Task: estimate the PET-OMat-S+D3(BJ) (machine-learned potential) result for triclinic Ga₄TeS₃H₄ (space group P1, No. 1).
Answer: V/N 20.0 A^3/atom

Task: estimate the HISS result for monoclinic ScInGa₂N₄ (scandium indium gallium nitride) (space group C2/m, No. 12).
Answer: V/N 10.4 A^3/atom

Task: estimate the HSE06 result for Ga3AlAsSb3 (space group P3m1) (-3% uniaxial strain along [11-20]).
Answer: V/N 27.1 A^3/atom

Task: estimate the r²SCAN+SOC result for tetragonal Ir₅Pt₃ intermetallic (space group P4/mmm, No. 123) (7.5 GPa).
Answer: V/N 14.3 A^3/atom

Q: What does PET-OMAD-S (machine-learned potential) give for orthorhombic Al₄NP₃ (space group Amm2, No. 38)?
A: The V/N is 17.5 A^3/atom.

Q: What does PET-OMAD-S+D3(BJ) (machine-learned potential) give for orthorhombic Al₄P₂AsSb (space group Pmm2, No. 25) (1.5 GPa)?
A: The V/N is 21.9 A^3/atom.

Q: What does r2SCAN give for trigonal MgLaNi₂P₂ (magnesium lanthanum nickel phosphide) (space group P3̄m1, No. 164)?
A: The V/N is 16.0 A^3/atom.

Q: What does SevenNet-l3i5+D3(BJ) (machine-learned potential) give for orthorhombic KRbMg₂Ag₂Te₄ (space group C222, No. 21)?
A: The V/N is 30.2 A^3/atom.

Q: What does r²SCAN+rVV10 give for TiMoReS6 (space group Cm)?
A: The V/N is 18.1 A^3/atom.

Task: estimate the r2SCAN result for tetragonal GaN (gallium nitride) (space group P4₂/mnm, No. 136).
Answer: V/N 12.0 A^3/atom
Experimentally, GaN (P63mc) has a volume of 11.52 Å³/atom (diffraction).

Q: What does MACE-MPA-0 (machine-learned potential) give for rhombohedral La₂Rh₃Ni intermetallic (space group R3̄m, No. 166)?
A: The V/N is 18.5 A^3/atom.

Q: What does MACE-MPA-0 (machine-learned potential) give for hexagonal BaCdOSe (space group P6₃mc, No. 186)?
A: The V/N is 26.4 A^3/atom.